GFN1-xTB (tight binding) predicts that ordered Si0.125Ge0.875 (Cm, No. 8) (ε_biax = +1% in the (010) plane) has a V/N of 24.3 Å^3/atom.
PBEsol predicts that WMoSi4 (C2/m) (-1% uniaxial strain along [100]) has a V/N of 13.3 Å^3/atom.
HSEsol predicts that ordered Sn0.2Si0.8C (I-4m2, No. 119) has a calculated electronic band gap of 1.91 eV.
LDA predicts that ZrSnS2Se2 (P3m1) (-1% uniaxial strain along [1-100]) has a calculated electronic band gap of 0.23 eV.
MACE-MPA-0 (machine-learned potential) gives marcasite-type FeSe2 (under uniaxial strain of -1.5% in the [001] direction) a V/N of 16.2 Å^3/atom. When unstrained FeSe2 (Pnnm) is measured, the volume is 16.48 Å³/atom (50 K, diffraction).
PBEsol+U predicts that Mg3Zn2CdS3Se3 (P31m) (-2.4% uniaxial strain along [0001]) has a me* of 0.16 mₑ.
r2SCAN predicts that LuNaS2 (R-3m, No. 166) (under uniaxial strain of +4.5% in the [1-100] direction) has a V/N of 22.1 Å^3/atom. In experiments on unstrained LuNaS2 (R-3m), the volume is 21.49 Å³/atom (293 K, diffraction).
GFN1-xTB (tight binding) predicts that α-Sn (Fd-3m) has a V/N of 34.4 Å^3/atom. In the lab, Sn (Fd-3m) shows a volume of 34.19 Å³/atom (diffraction).
rev-vdW-DF2 predicts that BVO4 (Cmmm) has an a of 5.961 angstrom, a unit cell dimension b of 6.595 angstrom, a cell length c of 2.548 angstrom, a density of 4.169 g/cc and a mean nearest-neighbor separation of 1.733 angstrom.
MACE-MPA-0+D3(BJ) (machine-learned potential) predicts that YbBaPCl (R3m, No. 160) has a bulk modulus K of 34 GPa.
MACE-MPA-0 (machine-learned potential) predicts that zinc-blende GaAs (F-43m, No. 216) (+3% [110]/[001] shear strain) (remark: without LO-TO splitting) has a highest optical phonon frequency at Γ of 250 cm⁻¹. Experimentally, unstrained GaAs (F-43m) has a highest zone-centre phonon of 267.5 cm⁻¹ (zone-centre TO phonon).
LDA gives Fe (Fm-3m, No. 225) (remark: doubtful) a ΔE vs. BCC of -94.80 meV atom⁻¹.
PBE0@PBE gives ordered Hg0.125Zn0.875Te (Pm, No. 6) (ε_biax = -1.5% in the (010) plane) a calculated electronic band gap of 2.44 eV.
PBE gives ZrW2MoN4 (P2/m) (-0.8% uniaxial strain along [100]) a calculated electronic band gap of 0.00 eV.
PBE gives Sr2TiRuO6 (P4/mmm) (+0.75% biaxial strain in the (001) plane) a V/N of 12.4 Å^3/atom.
PBE predicts that CrVLu2O6 (P4/mmm, No. 123) has a net spin moment of 0.44 Bohr magnetons per atom.
rev-vdW-DF2 gives GeBi3SbTe7 (P3m1, No. 156) a me* of 0.12 mₑ.
TPSS predicts that AlGa5N6 (R3, No. 146) has a V/N of 11.4 Å^3/atom.
PBEsol gives RuPdPt2Ge2Si2 (Pm, No. 6) a density of 11.02 g/cc, a mean nearest-neighbor separation of 2.427 angstrom, an a of 5.532 angstrom, a unit cell dimension b of 3.528 angstrom, a cell length c of 6.168 angstrom and an angle between the a and c axes of the conventional cell of 90.27 deg.
mBJ predicts that zinc-blende ZnSe (F-43m, No. 216) (ε_biax = +1% in the (001) plane) has a calculated Eg (direct) of 2.571 eV. In experiments on ZnSe (F-43m), the band gap is 2.7 eV (p-type).
SevenNet-0 (machine-learned potential) predicts that Fe2CaO4 (Cmcm, No. 63) has a V/N of 11.1 Å^3/atom.
PBE+D3(BJ) gives Sb2SSeTe (R3m) (-2.25% biaxial strain in the (0001) plane, other dimensions held) a total energy per atom referenced to zero strain of 10.86 meV atom⁻¹ and a mean biaxial stress (tension positive) of -2.980 GPa.
WC gives Ag4NaSb2 (R-3m, No. 166) (under uniaxial strain of +3% in the [1-100] direction) a calculated electronic band gap of 0.00 eV.
PBEsol gives ZrPb4O6 (R-3c, No. 167) a calculated Eg (direct) of 1.572 eV.